DFT results

Q: What does GGA-PBE give for ZrNb2PdSi4 (space group Pm)?
A: The calculated energy gap is 0.00 eV.

Task: estimate the r²SCAN result for CuCrO2 (space group C2/m).
Answer: hole eff. mass (directional harmonic avg.) 1.513 m_0 and maximum spin magnetic moment on a single atom 2.808 μ_B
Measurements on CuCrO2 (R-3m) find an ordered moment of 2.8 μB (single crystal, for Cr, 5 K, neutron diffraction).

Q: What does GGA-PBEsol give for ordered AlP<sub>0.375</sub>As<sub>0.625</sub> (space group P2) (cell parameters taken from Ga<sub>8</sub>P<sub>3</sub>As<sub>5</sub>)?
A: The hole eff. mass (directional harmonic avg.) is 0.281 m_0.

Task: estimate the GFN1-xTB (tight binding) result for NbW3S8 (space group Pmm2) (+2.4% biaxial strain in the (010) plane).
Answer: DOS near E<sub>F</sub> (about ±0.4 eV) 0.320 states/eV per atom, E<sub>strained</sub> − E<sub>unstrained</sub> 12.47 meV atom⁻¹ and average in-plane stress (tensile positive) 4.567 GPa

Q: What does HSE give for magnesium telluride (MgTe<sub>2</sub>) (space group P6<sub>3</sub>/mmc)?
A: The calculated energy gap is 0.00 eV.

Q: What does GGA-PBE give for ZnHgSeTe (space group Pmm2) (on the lattice of CdHgSeTe)?
A: The average nearest-neighbour interatomic distance is 2.722 Å and the average nearest-neighbor distance at the 4-coordinate Zn site is 2.706 Å.

Q: What does SevenNet-l3i5 (machine-learned potential) give for PbSi<sub>5</sub>N<sub>8</sub> (space group R-3m) ((0001) in-plane biaxial strain of -1.5%)?
A: The E<sub>strained</sub> − E<sub>unstrained</sub> is 7.982 meV atom⁻¹ and the average in-plane stress (tensile positive) is -9.091 GPa.

Task: estimate the HSE result for SiGe (space group P3m1).
Answer: calculated energy gap 0.92 eV
Experiment gives Si0.5Ge0.5 (alloy, amorphous) an optical gap of 1.45 eV (film, hydrogenated a-Si,Ge:H, about 50 at.% Ge, glow discharge, Tauc plot).

Task: estimate the Stillinger-Weber (force field) result for Zn3SSe2 (space group I-4m2) (-1% uniaxial strain along [001]) (remark: without LO-TO splitting).
Answer: ω<sub>max</sub>(Γ) 437 1/cm

Q: What does BLYP give for Ru<sub>2</sub>Ir<sub>2</sub>Co intermetallic (space group R3m) (+4.5% [0001] uniaxial strain)?
A: The DOS near E<sub>F</sub> (about ±0.2 eV) is 1.162 states/eV per atom, the spin polarization around the Fermi energy is -10.69 % and the maximum spin magnetic moment on a single atom is 1.475 μ_B.

Task: estimate the PBE+D3(BJ) result for BiSbSeTe<sub>2</sub> (space group C2/m) ((100) in-plane biaxial strain of +1.5%).
Answer: lattice constant a 19.45 Å, unit-cell edge length b 4.305 Å, c 7.466 Å, calculated density 7.124 g/cm^3, average nearest-neighbour interatomic distance 3.006 Å and shortest center-to-vertex distance in the Te coordination polyhedron 2.976 Å

Task: estimate the GGA-PBEsol result for Ga2AlPAs2 (space group C2) (+2.25% biaxial strain in the (001) plane, other dimensions held).
Answer: average nearest-neighbour interatomic distance 2.432 Å, shortest center-to-vertex distance in the As coordination polyhedron 2.478 Å and d<sub>max</sub> from As to its first coordination shell 2.490 Å

Task: estimate the MACE-MPA-0 (machine-learned potential) result for bismuth aluminum oxide (BiAlO<sub>3</sub>) (space group R-3c).
Answer: V/N 11.2 A^3/atom

Task: estimate the GGA-PBE result for titanium tantalum niobium carbide (TiTa<sub>2</sub>NbC<sub>4</sub>) (space group Cm) ((010) in-plane biaxial strain of -3%).
Answer: DOS near E<sub>F</sub> (about ±0.2 eV) 0.306 states/eV per atom, E<sub>strained</sub> − E<sub>unstrained</sub> 42.45 meV atom⁻¹ and average in-plane stress (tensile positive) -21.55 GPa

Task: estimate the PBE+U result for rubidium vanadium fluoride (RbV<sub>2</sub>F<sub>7</sub>) (space group Cmmm).
Answer: lattice constant a 6.379 Å, unit-cell edge length b 10.66 Å and c 4.057 Å

Task: estimate the r²SCAN result for Ti2CN (space group Pmm2) (+0.8% uniaxial strain along [010]).
Answer: DOS near E<sub>F</sub> (about ±0.2 eV) 0.635 states/eV per atom, average electron speed at the Fermi level 2.517 10⁵ m/s, E<sub>strained</sub> − E<sub>unstrained</sub> 0.786 meV atom⁻¹ and tension-positive uniaxial stress 3.265 GPa

Task: estimate the r²SCAN+rVV10 result for α-As (remark: without LO-TO splitting).
Answer: ω<sub>max</sub>(Γ) 261 1/cm
In the lab, it shows a highest zone-centre phonon of 257 cm⁻¹ (A1g mode, crystalline As, Raman spectroscopy).

Q: What does GGA-PBE give for NbWMo2 (space group P2/m) (-1% biaxial strain in the (001) plane)?
A: The V/N is 16.2 A^3/atom.

Q: What does GW (G0W0@PBEsol) give for rutile TiO<sub>2</sub> ((001) in-plane biaxial strain of -1.2%)?
A: The calculated smallest direct gap is 3.286 eV.
In experiments on unstrained TiO2 (rutile, P42/mnm), the smallest direct gap is 3.2 eV.

Task: estimate the DFT-LDA result for ordered InP<sub>0.25</sub>As<sub>0.75</sub> (space group P-43m).
Answer: lowest Γ-point phonon frequency excluding acoustic modes (imaginary reported as negative) 52.36 1/cm

Q: What does DFT-LDA give for a sheet of Zr4S5Se3?
A: The CBM effective mass is 0.41 m_0.

Task: estimate the r²SCAN result for wurtzite AlN (space group P63mc) (+1.6% uniaxial strain along [0001], other dimensions held).
Answer: hole eff. mass (directional harmonic avg.) 0.743 m_0, E<sub>strained</sub> − E<sub>unstrained</sub> 3.029 meV atom⁻¹ and tension-positive uniaxial stress 6.195 GPa

Task: estimate the GGA-PBE result for B3 ZnO (at a pressure of 3 GPa).
Answer: V/N 12.1 A^3/atom
In the lab, ZnO (P63mc) at ambient pressure shows a volume of 11.90 Å³/atom (298 K, diffraction).

Task: estimate the DFT-LDA result for alpha-NiS.
Answer: DOS near E<sub>F</sub> (about ±0.2 eV) 0.599 states/eV per atom and average electron speed at the Fermi level 3.650 10⁵ m/s

Q: What does MACE-MPA-0 (machine-learned potential) give for L10 PtPd (space group P4/mmm) (-1% biaxial strain in the (001) plane)?
A: The V/N is 15.3 A^3/atom.

Task: estimate the r²SCAN result for Mg4CdO5 (space group I4/m).
Answer: calculated smallest direct gap 4.018 eV

Q: What does SCAN give for PtNiAl<sub>2</sub> intermetallic (space group P2<sub>1</sub>) ((010) in-plane biaxial strain of +0.8%)?
A: The E<sub>strained</sub> − E<sub>unstrained</sub> is 1.814 meV atom⁻¹ and the average in-plane stress (tensile positive) is 2.754 GPa.

Q: What does GGA-PBE give for MgCd2ZnTe4 (space group Cm) (+2% biaxial strain in the (001) plane)?
A: The d<sub>max</sub> from Cd to its first coordination shell is 2.890 Å and the strain perpendicular to the (001) plane is -2.137 %.

Task: estimate the PBE+D3(BJ) result for ordered In<sub>0.5</sub>Ga<sub>0.5</sub>Se (space group P-3m1).
Answer: c<sub>13</sub> 10.95 GPa, c<sub>33</sub> 36.20 GPa, c<sub>44</sub> 8.94 GPa and ν<sub>VRH</sub> 0.261

Q: What does GGA-PBEsol give for HfZrTi2O8 (space group Pm)?
A: The shortest center-to-vertex distance in the Ti coordination polyhedron is 1.791 Å and the d<sub>max</sub> from Ti to its first coordination shell is 1.996 Å.

Q: What does GGA-PBE give for RuCoSn<sub>2</sub> intermetallic (space group P2<sub>1</sub>) ((010) in-plane biaxial strain of +1%)?
A: The maximum spin magnetic moment on a single atom is 0.962 μ_B, the E<sub>strained</sub> − E<sub>unstrained</sub> is 2.222 meV atom⁻¹ and the average in-plane stress (tensile positive) is 2.120 GPa.

Task: estimate the GGA-PBEsol result for Sr<sub>2</sub>MnO<sub>3</sub>Cl (space group P4/nmm) ((100)-layered antiferromagnetic order).
Answer: magnetic moment 0.00 Bohr magnetons per atom